magnesium orthogermanate (Mg₂GeO₄) (P3̄m1) was studied in rigid-ion Morse (force field), where its C44 equals 53.79 GPa.
Within MACE-MPA-0 (machine-learned potential), CsKCdSe₂ (P4̄m2) (fixed CsKMgSe₂ cell) is found to have a C44 of 5.79 GPa, a polycrystalline Poisson's ratio ν (Hill average) of 0.348, a longitudinal sound speed in the polycrystalline material of 3.024 km/s, a polycrystalline transverse sound velocity of 1.461 km/s and a θ_D from the mean sound velocity of 148.1 K.
vanadium(III) nitride (VN) (Fm3̄m) was studied in r2SCAN meta-GGA, where its C44 equals 142.3 GPa, its polycrystalline Poisson's ratio ν (Hill average) equals 0.278, its longitudinal sound speed in the polycrystalline material equals 9.568 km/s, its polycrystalline transverse sound velocity equals 5.304 km/s and its θ_D from the mean sound velocity equals 858.1 K. When it is measured, the Debye temperature is 420 K (B1, calorimetric, computed per mole of metal atoms only, low-temperature specific heat). When VN (Fm-3m) is measured, the C44 is 133 GPa (film, line-focus acoustic microscopy) and the Poisson's ratio is 0.256 (film, VRH average of measured elastic constants).
Zr₂S₃Se (P3m1) was studied in SevenNet-l3i5+D3(BJ) (machine-learned potential), where its C44 equals 10.53 GPa.
Sr₂CaO₃ (P3̄m1) was studied in SevenNet-0 (machine-learned potential), where its C44 equals 55.01 GPa, its polycrystalline Poisson's ratio ν (Hill average) equals 0.242, its longitudinal sound speed in the polycrystalline material equals 5.960 km/s, its polycrystalline transverse sound velocity equals 3.478 km/s and its θ_D from the mean sound velocity equals 451.5 K.
Hg₂SSe (P3m1) was studied in DFT (PBEsol) (remark: doubtful), where its C44 equals 12.12 GPa, its polycrystalline Poisson's ratio ν (Hill average) equals 0.383, its longitudinal sound speed in the polycrystalline material equals 3.063 km/s, its polycrystalline transverse sound velocity equals 1.333 km/s and its θ_D from the mean sound velocity equals 148.9 K.
CdHgI₄ (P4̄m2) was studied in PET-MAD-S 1.6+D3(BJ) (machine-learned potential), where its C44 equals 7.00 GPa and its polycrystalline Poisson's ratio ν (Hill average) equals 0.322.
Y₃Ti₃Al₂C₂ (P4mm) was studied in PET-OMat-S (machine-learned potential), where its C44 equals 59.04 GPa.
Y4As2O3 (P-6m2) was studied in MACE-MPA-0+D3(BJ) (machine-learned potential), where its C44 equals 7.06 GPa and its polycrystalline Poisson's ratio ν (Hill average) equals 0.405.
Within Stillinger-Weber (force field), Hg2Cd3S4Se (R3m) is found to have a C44 of 28.54 GPa.
In₃GaTeSe₃ (P3m1) was studied in PET-MAD-S 1.6+D3(BJ) (machine-learned potential), where its C44 equals 8.73 GPa.
Within PET-OMat-S (machine-learned potential), PbGeSi₄N₈ (I4̄) is found to have a C44 of 143.1 GPa, a polycrystalline Poisson's ratio ν (Hill average) of 0.271, a longitudinal sound speed in the polycrystalline material of 8.105 km/s, a polycrystalline transverse sound velocity of 4.545 km/s and a θ_D from the mean sound velocity of 672.5 K.